NbW₂ (Fmmm)
functional: DFT (PBEsol)
remark: without LO-TO splitting
highest Γ-point phonon frequency: 225 cm^-1

HfZrMo₂C₄ (C2/m), -1.6% biaxial strain in the (001) plane
functional: DFT (PBEsol)
longest Mo–neighbour distance in the first coordination sphere: 2.274 angstrom
strain perpendicular to the (001) plane: 1.259 %

SnCaHf2O6 (Amm2), on the lattice of SnSrHf2O6
functional: r2SCAN meta-GGA
⟨d_NN⟩: 2.065 angstrom
⟨d⟩ from the Ca site to its 5 NNs: 2.509 angstrom

MnFe2Pt4Ni5 (Pmmm)
functional: SevenNet-l3i5 (machine-learned potential)
remark: without LO-TO splitting
highest Γ-point phonon frequency: 236 cm^-1

1T-HfS₂, -1% biaxial strain in the (0001) plane
functional: DFT-LDA
remark: without LO-TO splitting
highest Γ-point phonon frequency: 348 cm^-1
experiment: unstrained HfS2 (P-3m1): highest zone-centre phonon = 338 cm⁻¹ (Raman at room temperature)

Sn₂S₃Se (Pmc2₁), +1.2% uniaxial strain along [010]
functional: PBE+D3(BJ)
atomic volume: 24 Å^3/atom

AuFeV₂O₇ (C2), +1.5% biaxial strain in the (001) plane
functional: DFT (PBE)
longest V–neighbour distance in the first coordination sphere: 1.807 angstrom
strain perpendicular to the (001) plane: -1.169 %

MgCu2 (Fd-3m), at 15 GPa
functional: DFT (PBEsol)
density of states within about 0.2 eV of the Fermi energy: 0.406 states/eV per atom

YInAlN₃ (C2/m)
functional: PET-OMAD-S (machine-learned potential)
atomic volume: 12 Å^3/atom

Li₂ScYS₄ (C2/m)
functional: MS2
ΔH_f: -2.0 eV per atom

In2S3 (R-3)
functional: r2SCAN meta-GGA
min. optical phonon freq. at Γ (imag. as negative): 64.30 cm^-1

GeSiCSn (Pmm2), at 20 GPa
functional: DFT (PBEsol)
density of states within about 0.2 eV of the Fermi energy: 0.218 states/eV per atom
avg. Fermi velocity v_F: 9.220 10⁵ m/s